PET-OMAD-S (machine-learned potential) run on monoclinic ordered Cd0.75Hg0.25Te [Cm, No. 8], -0.5% biaxial strain in the (010) plane finished: average volume per atom = 34.2 Å³ per atom
CHGNet 0.3.0 (machine-learned potential) run on HfTiCSi [R3m], +3% biaxial strain in the (0001) plane finished: energy difference ΔE with respect to the unstrained lattice = 14.13 meV/atom, average in-plane normal stress (+ tensile, − compressive) = 4.911 GPa
hybrid DFT (HSE06) run on cubic hafnium dioxide, at 12 GPa finished: calculated bandgap energy = 5.56 eV [experimental value: HfO2 (amorphous) at ambient pressure: band gap = 5.7 eV (electron energy loss spectroscopy)]
DFT-PBEsol run on orthorhombic Mo2W2NbTa [Amm2, No. 38], +2% uniaxial strain along [010] finished: average volume per atom = 16.2 Å³ per atom
DFT (r2SCAN) run on orthorhombic Ti3NbO8 [Pmm2, No. 25] finished: length of lattice vector a = 3.858 Å, cell parameter along the b axis = 6.074 Å, unit-cell edge length c = 8.949 Å, density = 2.886 g/cm3, mean NN distance = 1.873 Å, minimum distance from Ti to its nearest neighbors = 1.794 Å
mBJ run on orthorhombic SnCdLi2S4 [Pmn2_1, No. 31], +3% biaxial strain in the (010) plane, other dimensions held finished: CBM effective mass = 0.42 m0
DFT-PBE run on orthorhombic WCoP [Pnma, No. 62], +0.5% biaxial strain in the (001) plane finished: length of lattice vector a = 5.815 Å, cell parameter along the b axis = 3.772 Å, unit-cell edge length c = 6.720 Å, density = 12.34 g/cm3, mean NN distance = 2.255 Å, minimum distance from P to its nearest neighbors = 2.193 Å
LAK run on tetragonal CoCuSr2O6 [P4/mmm, No. 123] finished: net spin moment = 0.31 μB per atom
RPBE run on orthorhombic ordered Mg0.4Zn0.6O [Imm2, No. 44] (remark: doubtful: it includes the strain energy of another functional's geometry) finished: formation enthalpy = -1.76 eV/atom
DFT (LDA) run on rhombohedral AuCu3SrSb2 [R3m, No. 160] (remark: doubtful: it includes the strain energy of another functional's geometry) finished: formation enthalpy = -0.26 eV/atom
DFT-PBEsol run on monoclinic Mg4Pb4S7Se [Cm, No. 8] finished: CBM effective mass = 0.61 m0
DFT-PBE run on Sc2HfO5 [Cmc21] finished: calculated minimum direct band gap = 4.643 eV
DFT-PBE run on orthorhombic VNbTi2Si8 [C222, No. 21], +6.75% shear strain between [010] and [100] finished: near-Fermi-level density of states (DOS, window half-width ≈ 0.4 eV) = 0.321 states/eV per atom
DFT (LDA) run on rhombohedral Ni3FeLi2O8 [R-3m, No. 166], +2.25% biaxial strain in the (0001) plane, other dimensions held finished: mean NN distance = 1.889 Å, minimum distance from O to its nearest neighbors = 1.872 Å, maximum distance from O to its first-shell neighbors = 1.963 Å
SevenNet-0 (machine-learned potential) run on body-centered cubic magnesium metal finished: C11 = 30.74 GPa, C12 = 33.32 GPa, C44 = 16.03 GPa
DFT (LDA) run on orthorhombic SnNiRuSi [Pmn2_1, No. 31], +2.4% biaxial strain in the (100) plane finished: near-Fermi-level density of states (DOS, window half-width ≈ 0.2 eV) = 0.488 states/eV per atom
DFT-PBE run on trigonal AlGa2N3 [P3m1, No. 156] finished: calculated bandgap energy = 2.15 eV [experimental value: AlGa2N3 (alloy, P63mc): band gap = 4.09 eV (film, photoluminescence peak)]
SevenNet-l3i5 (machine-learned potential) run on tetragonal NbHf3S8 [I-42m, No. 121] finished: average volume per atom = 20.3 Å³ per atom
DFT-PBE run on TiSi3C4 [P3m1], +1.6% biaxial strain in the (0001) plane finished: calculated bandgap energy = 0.86 eV
PET-OMat-S (machine-learned potential) run on rock-salt GeS [Fm-3m], at 5 GPa finished: average volume per atom = 18.8 Å³ per atom [experimental value: GeS (Pnma) at ambient pressure: volume = 20.48 Å³/atom (diffraction)]
DFT-PBEsol run on tetragonal CdSbBiS [P4/nmm, No. 129], at 3 GPa finished: near-Fermi-level density of states (DOS, window half-width ≈ 0.2 eV) = 0.146 states/eV per atom
DFT (LDA) run on TiNbN2 [P2/m] finished: minimum distance from Ti to its nearest neighbors = 2.076 Å, maximum distance from Ti to its first-shell neighbors = 2.152 Å
AM05 run on orthorhombic Ti2LuNaO6 [Amm2, No. 38], at 2.5 GPa finished: directional harmonic mean hole mass ⟨1/mh*⟩⁻¹ = 1.479 m0
rev-vdW-DF2 run on hexagonal boron nitride (BN) [P-6m2, No. 187] finished: incompressibility = 140 GPa [experimental value: BN (zinc blende, F-43m): bulk modulus = 400 GPa (300 K, adiabatic, derived from elastic constants)]